Formula & Symmetry & Case & Theory & Remark & Result & measured \\
\hline
monoclinic Cl1 Mo1 O4 Tb1 & C2/m, monoclinic & - & r²SCAN & 4f moments left out & net magnetic moment μ 0.00 μB/atom & - \\
tetragonal Pd6 Sb1 Sn1 (101) surface & P4/mmm, tetragonal & - & r²SCAN & - & vacuum work function 4.64 eV & - \\
Ca24CrRu5O36 & P-3 & - & r²SCAN & the magnetic order is undecided & net magnetic moment μ 0.06 μB/atom & - \\
Sr2LaGaO5 & Pna21 & - & r²SCAN & - & E$_{form}$ -3.00 eV per atom & - \\
hexagonal In1 N1 Zr2 & P6$_3$/mmc, hexagonal & - & r²SCAN & - & crystallographic density D$_x$ 7.39 g cm⁻³; energy relative to competing phases -18 meV atom⁻¹; cohesive energy (E$_{coh}$) 5.86 eV per atom; DOS(E$_F$) 0.40 per eV per atom & density = 7.53 g/cm³ (hexagonal, X-ray density) \\
orthorhombic Cd8 Cu16 Ru1 S16 Sn7 Te16 & Fmm2, orthorhombic & - & r²SCAN+rVV10 & - & crystallographic density D$_x$ 5.67 g cm⁻³; energy relative to competing phases 83 meV atom⁻¹; cohesive energy (E$_{coh}$) 3.40 eV per atom & - \\
orthorhombic Hf1 N4 Ti2 (023) surface & Cmcm, orthorhombic & - & r²SCAN & - & vacuum work function 5.76 eV & - \\
tetragonal Ag1 Cu1 Hg1 S4 Sn1 & I-4, tetragonal & neutral sulfur-site vacancy, S-rich conditions & r²SCAN & - & E$_f$ 1.54 eV & - \\
rhombohedral In1 Si1 Te3 & R-3, rhombohedral & - & r²SCAN+rVV10 & - & computed E$_g$ (direct) 1.01 eV & - \\
trigonal As2 Mg2 Zn1 (0001) surface & P3m1, trigonal & - & r²SCAN+rVV10 & - & surface energy σ 0.79 J/m2 & - \\
orthorhombic Na1 O8 Ta3 & Ibam, orthorhombic & carriers: electrons & HSE06 with spin-orbit coupling where it matters, over all directions & - & electron effective mass 1.17 m₀ & - \\
rhombohedral Bi2 Sb1 Te1 & R-3m, rhombohedral & - & r²SCAN & - & net magnetic moment μ 0.00 μB/atom & - \\
β-NaFeO2-type MgSiN$_2$ & - & carbon in an interstitial position & r²SCAN & - & relaxation volume of one C interstitial 14.3 Å^3; change in total magnetic moment of the cell on adding one C atom 0.00 μ_B & - \\
tetragonal Ge1 Si3 & P-4m2, tetragonal & - & r²SCAN & - & volume per atom 20.7 Å³/atom & - \\
tetragonal N2 Sc1 Zr1 & P4/mmm, tetragonal & - & r²SCAN & - & E$_{form}$ -2.11 eV per atom & - \\
cubic B1 Hf8 N7 & Fm-3m, cubic & - & r²SCAN & - & computed E$_g$ 0.00 eV & - \\
monoclinic In1 Na1 O8 W2 & P2/c, monoclinic & - & r²SCAN & - & E$_{form}$ -2.27 eV per atom & - \\
brannerite-type ZnV$_2$O$_6$ & - & - & HSE & - & computed E$_g$ 3.67 eV & band gap = 2.09 eV (powder, diffuse reflectance) \\
antiperovskite Co$_3$InN & - & - & r²SCAN & - & net magnetic moment μ 0.66 μB/atom & - \\
cubic Se4 Tl3 V1 & I-43m, cubic & - & HSE & - & computed E$_g$ 2.30 eV & - \\
V2TcRu & Fm-3m & (110) surface & r²SCAN & - & vacuum work function 4.76 eV & - \\
monoclinic Ag2 Ge1 Hg1 S2 Te2 & C2, monoclinic & - & r²SCAN & - & computed E$_g$ 0.29 eV & - \\
monoclinic Ba5 O11 Ru2 & C2/c, monoclinic & - & r²SCAN & - & elastic shear modulus 42 GPa; Young modulus 110 GPa & - \\
trigonal Al1 Ge1 Te3 (0001) surface & P-31m, trigonal & - & r²SCAN+D4 & - & IP 5.55 eV & - \\